Computed values

1. InSb (indium antimonide): BEEF-vdW volume per atom 37.5 Å³/atom; vs experiment: volume 33.98 Å³/atom (diffraction)
2. NaSmP₂S₆ (P2₁/c, monoclinic): r2SCAN volume per atom 22.3 Å³/atom; vs experiment: volume 21.80 Å³/atom (diffraction)
3. antifluorite K₂Se (Fm3̄m, cubic): PBEsol volume per atom 36.7 Å³/atom; vs experiment: volume 37.69 Å³/atom (diffraction)
4. Th-Rh compound Th₇Rh₃ (P6₃mc, hexagonal): BLYP volume per atom 29.3 Å³/atom; vs experiment: volume 27.40 Å³/atom (diffraction)
5. SbAs (R3m, rhombohedral): rev-vdW-DF2 volume per atom 26.3 Å³/atom; vs experiment: SbAs (R-3m): volume 25.35 Å³/atom (diffraction)
6. post-perovskite CaIrO₃: optB86b-vdW volume per atom 11.3 Å³/atom; vs experiment: volume 11.29 Å³/atom (2 K, diffraction)
7. VMoO₅ (vanadium molybdenum oxide) (P4/n, tetragonal): r2SCAN+U+rVV10 volume per atom 12.7 Å³/atom; vs experiment: volume 13.30 Å³/atom (diffraction)
8. SmCrO3 (Pnma): revTPSS volume per atom 11.3 Å³/atom; vs experiment: SmCrO3 (Pm-3m): volume 11.50 Å³/atom (diffraction)
9. hcp Cd: optB86b-vdW volume per atom 21.6 Å³/atom; vs experiment: volume 21.59 Å³/atom (diffraction)
10. magnesite (MgCO₃) (R3̄c, rhombohedral), r²SCAN-relaxed geometry: AFQMC (remark: in a supercell of 10 atoms, carried to the infinite crystal by the RPA) volume per atom 9.3 Å³/atom; vs experiment: volume 9.32 Å³/atom (diffraction)
11. orthorhombic LiGaS₂: r2SCAN+D4 volume per atom 19.8 Å³/atom; vs experiment: volume 20.01 Å³/atom (diffraction)
12. CsB₃O₅ (P2₁2₁2₁, orthorhombic): B3LYP volume per atom 14.5 Å³/atom; vs experiment: volume 13.49 Å³/atom (diffraction)